Ti3Zn2O8 [C2/m] | vdW-DF3-opt2 | calculated largest E_g near the Fermi energy: 2.440 eV | calculated HOMO-LUMO energy gap ΔE_HL: 2.440 eV
Sr4GeS5 [I4] | revTPSS | calculated largest E_g near the Fermi energy: 2.429 eV | calculated HOMO-LUMO energy gap ΔE_HL: 2.429 eV
SnZrS3Se [Imm2], neutral tin vacancy (V_Sn), 24-atom supercell | HSE06 | calculated largest E_g near the Fermi energy: 0.765 eV | calculated HOMO-LUMO energy gap ΔE_HL: 0.765 eV
hexagonal β-CuCNS | HSE06 | calculated largest E_g near the Fermi energy: 3.499 eV | calculated HOMO-LUMO energy gap ΔE_HL: 3.499 eV; vs observed: band gap 3.6 eV
Ca2Al2O5 [Ima2], Pd substituting for Ca, 12.5% Pd | HISS | calculated largest E_g near the Fermi energy: 3.870 eV | calculated HOMO-LUMO energy gap ΔE_HL: 3.870 eV | total magnetization of the cell: 2 Bohr magnetons | maximum local spin moment: 1.455 Bohr magnetons
InNaRb2I4 [P2/m], bromine on the iodine site (Br_I) (next to 2 In, 1 Na and 3 Rb), 1 out of 16 | r²SCAN0 | calculated largest E_g near the Fermi energy: 4.357 eV | calculated HOMO-LUMO energy gap ΔE_HL: 4.357 eV
chalcopyrite copper aluminium disulphide [I-42d], bismuth on the sulfur site (Bi_S), 1 out of 16 | Hartree-Fock (remark: doubtful: the run may have ended in a false, metastable or unconverged electronic or spin state) | calculated largest E_g near the Fermi energy: 1.426 eV | calculated HOMO-LUMO energy gap ΔE_HL: 0.000 eV; vs observed: undoped CuAlS2 (chalcopyrite, I-42d): band gap 3.5 eV (298 K)
InGaSe3 [Cc], neutral Se vacancy (next to 1 Ga and 1 In), 30-atom cell | RS-DDH | calculated largest E_g near the Fermi energy: 2.229 eV | calculated HOMO-LUMO energy gap ΔE_HL: 2.229 eV
AlInCdSe4 [I-4] | HSE06 | calculated largest E_g near the Fermi energy: 2.365 eV | calculated HOMO-LUMO energy gap ΔE_HL: 2.365 eV
trirutile nickel tantalate, germanium on the nickel site (Ge_Ni), 1 out of 4 | HSE06 (remark: doubtful) | calculated largest E_g near the Fermi energy: 1.728 eV
Zn3SSeTe [Pm], neutral selenium vacancy (V_Se) (site 1 of 2), 24-atom supercell | DD-RSH-CAM | calculated largest E_g near the Fermi energy: 1.958 eV | calculated HOMO-LUMO energy gap ΔE_HL: 1.958 eV
SrWO4 (strontium tungsten oxide) [C2/c], cobalt on the tungsten site (Co_W), 1 out of 4 | TM (remark: doubtful) | calculated largest E_g near the Fermi energy: 2.167 eV